DFT results

CsZnBAsPO8 (space group P1, #1)
functional: DFT (LDA)
average volume per atom: 14.1 Å³/atom

YTaBr4Cl4 (space group P2)
functional: PBE+D3(BJ)
formation enthalpy: -1.63 eV atom⁻¹

ordered Zr0.5Ti0.5N (space group P4/mmm, #123)
functional: DFT (PBE)
mean density of states in a window of roughly ±0.4 eV centred on EF: 0.427 states/eV per atom

HgS, (110) film, approx. thickness 12 Å, Se instead of the outermost S
functional: HSE06@PBE
electron affinity: 4.76 eV

ZrTi2N3 (10-10) (space group P-3m1, #164), t_film = 10.6 Å
functional: DFT (PBE)
mean density of states in a window of roughly ±0.2 eV centred on EF: 0.472 states/eV per atom

K2PtBr4 (space group P4/mmm), neutral Pt vacancy, under +2.4% of biaxial strain in the (001) plane (on the ordered crystal's own axes), 28-atom cell
functional: AM05
net magnetic moment of the simulation cell (spin only): 2 Bohr magnetons
maximum atom-resolved spin moment: 0.310 Bohr magnetons

CuPt-ordered In0.5Al0.5P, neutral hydrogen interstitial (H_i), 28-site supercell
functional: DFT (LDA)
computed widest DOS gap near the Fermi level EF: 1.103 eV
computed energy gap between occupied and unoccupied states: 0.000 eV
expt.: In0.5Al0.5P (alloy, F-43m): smallest direct gap 2.69 eV (film, 5 K)

ordered ZnSe0.25Te0.75 (space group R3m, #160), neutral vacant zinc site (Va_Zn) (site 1 of 4), 32-site supercell
functional: DFT (PBE)
mean outward displacement of first-shell atoms from the defect site: -0.168 Å
max. displacement of host atoms: 0.243 Å

TiSi (010) (space group Cmmm, #65), t_film = 4.1 Å
functional: DFT (PBE)
remark: doubtful: it includes the strain energy of another functional's geometry
surface formation energy: 1.01 J m⁻²

orthorhombic perovskite LaScO3 (001), t_film = 5.6 Å
functional: DFT (PBE)
electron affinity: 2.07 eV

α-quartz SiO2 (0001) (space group P3221, #154), t_film = 7.3 Å
functional: DFT (r2SCAN)
electron affinity: 4.45 eV
expt.: SiO2 (amorphous): electron affinity 0.9 eV (300 K, approximate)

TiMoSi2 (space group Pmn21)
functional: PET-MAD-S 1.6 (machine-learned potential)
remark: doubtful: it relaxed to a cell whose proportions differ from the given one's by over 8%
bulk elastic modulus: 175 GPa

FeCu3 (110) (space group P4/mmm, #123), t_film = 7.2 Å
functional: DFT (PBE)
net magnetization: 0.69 μB/atom

C15 ZrMo2, vanadium replacing molybdenum, substituted fraction x = 1/16
functional: DFT (PBE)
mean density of states in a window of roughly ±0.4 eV centred on EF: 0.642 states/eV per atom

ordered Sc0.5In0.5N (space group P4/mmm, #123), selenium replacing nitrogen (Se_N) (next to 2 In and 4 Sc), substituted fraction x = 1/16
functional: AM05
remark: doubtful: it includes the strain energy of another functional's geometry
ΔE_sub: 2.23 eV

Cd4SeS3 (space group P-43m)
functional: Stillinger-Weber (force field)
highest Γ-point phonon frequency of the simulation cell: 372.9 cm^-1
ΔE_mix vs. F-43m CdSe and F-43m CdS: 4.061 meV per atom

IrGe (space group Pnma, #62)
functional: DFT (PBEsol)
average volume per atom: 15.5 Å³/atom
expt.: volume 15.37 Å³/atom (diffraction)

Y2Sc3N5 (space group C2/m, #12)
functional: r2SCAN+rVV10
computed widest DOS gap near the Fermi level EF: 0.390 eV
computed energy gap between occupied and unoccupied states: 0.390 eV

ordered In0.8Ga0.2P (11-20) (space group R3m, #160), t_film = 8.2 Å
functional: HSE06+D3(BJ)-ATM
VBM depth below vacuum: 5.69 eV

TiNbSi4 (space group F222)
functional: DFT (PBEsol)
a-axis length: 4.778 Å
b: 8.246 Å
c-axis lattice parameter: 8.584 Å
density: 4.971 g cm⁻³
nearest-neighbor distance averaged over all atoms: 2.535 Å
shortest interatomic distance d_min: 2.519 Å

ordered Hg0.5Zn0.5S (space group P3m1, #156)
functional: PET-OMat-S (machine-learned potential)
Voigt–Reuss–Hill shear modulus: 23.48 GPa
Young's modulus (Voigt–Reuss–Hill average): 62.04 GPa
elastic constant C11: 84.34 GPa
elastic constant C12: 42.34 GPa
elastic constant C13: 39.31 GPa
elastic constant C33: 112.9 GPa

ordered Hf0.5Zr0.5CoNiSi2 (space group C2/m, #12)
functional: DFT (r2SCAN)
average volume per atom: 13.3 Å³/atom

Ta2Nb2CN2 (space group F222, #22)
functional: LAK
computed E_gap: 0.00 eV

Ba2YTi3O8 (space group P4/mmm, #123), neutral vacant titanium site (Va_Ti) (5-fold site), 28-site supercell
functional: DFT (PBEsol)
mean density of states in a window of roughly ±0.4 eV centred on EF: 0.273 states/eV per atom